compound, symmetry, system, measured, method, result
Zn2Ni2Ge, "P-3m1, No. 164", "(10-10) surface, 10.2 Å slab", -, BEEF-vdW, DOS within ~0.2 eV of EF 0.440 states/eV per atom
Ga4CaO7, "C2/c, No. 15", "W at the Ca position (WCa), 1/4 substitution", -, DFT (r2SCAN), ΔE_sub 8.43 eV
PbSn6GeSi4, "C222, No. 21", -, -, PET-OMat-S (machine-learned potential), bulk modulus B 45 GPa
Au2AgZn4, R-3m, "(10-11) surface, 7.4 Å film", -, hybrid DFT (HSE06), DOS within ~0.2 eV of EF 0.274 states/eV per atom
Bi2Sc6SbSe3, "C2/m, No. 12", -, -, DFT (r2SCAN), mass density 6.207 g/cm³; average nearest-neighbor distance ⟨dNN⟩ 2.809 Å; unit cell dimension a 6.962 Å; b-axis lattice constant 12.06 Å; cell parameter along the c axis 7.061 Å; cell angle beta (conventional cell) 109.2 °
Na2Ca2C3O9, Amm2, "B substituting for C (site 1 of 2), 1 in 6", "undoped Na2Ca2C3O9 (Amm2): optical gap 6.05 eV (powder, UV cutoff edge in diffuse reflectance)", r2SCAN+rVV10, calculated max. energy gap near EF 5.012 eV; calculated energy of the lowest unoccupied state relative to the highest occupied state 0.214 eV
Ni4Cu3, I4/mmm, "(100) surface, 6.2 Å film", -, EAM (force field), γ_surf 2.86 J/m^2
Pd4RhFe4, "I4/mmm, No. 139", "neutral Pd-on-Fe antisite defect (PdFe), calculated in a cell of 27 atoms", -, DFT (PBEsol), DOS within ~0.4 eV of EF 0.980 states/eV per atom; near-EF spin polarization -37.55 %; net μ_spin per cell 37.99 Bohr magnetons; largest local spin magnetic moment μ_spin 3.012 Bohr magnetons
Zn2Hg3Te5, "C2, No. 5", "(100) surface, 15.0 Å slab", -, DFT (r2SCAN), E_vac − E_VBM 5.49 eV
half-Heusler RuVSb, -, "(110) surface, 8.4 Å slab", -, HISS, calculated lowest direct bandgap 1.135 eV
Ga2Ti2Hf, "P4/mbm, No. 127", -, -, WC, DOS within ~0.2 eV of EF 1.005 states/eV per atom
BeSnPSb, Cc, -, -, hybrid DFT (HSE06), unit cell dimension a 8.109 Å; b-axis lattice constant 8.102 Å; cell parameter along the c axis 6.960 Å; mass density 4.974 g/cm³; average nearest-neighbor distance ⟨dNN⟩ 2.344 Å; mean Sb–neighbor distance (2 nearest neighbors) 2.465 Å